Benchmark for SnCl2 (Pnma)

Band gap: calculated: PBE 3.13 eV | measured: 3.9 eV
Density: calculated: PBE 3.4 g/cm³ | measured: 3.95 g/cm³ (given as specific gravity); 3.9 g/cm³ (orthorhombic)
Cohesive energy: calculated: PBE 3.06 eV/atom | measured: 207.9 kcal/mol, or 3.005 eV per atom (atomization energy from thermochemical data); 870.6 kJ/mol, or 3.008 eV per atom (enthalpy of atomisation at 298.15 K); 3.13 eV per atom (heats of formation)
Formation energy: calculated: PBE -1.047 eV/atom | measured: -325.1 kJ/mol, or -1.123 eV/atom (formation enthalpy, 298 K, tabulated standard enthalpy of formation)
Volume: calculated: PBE 30.9 Å³/atom | measured: 26.49 Å³/atom (diffraction)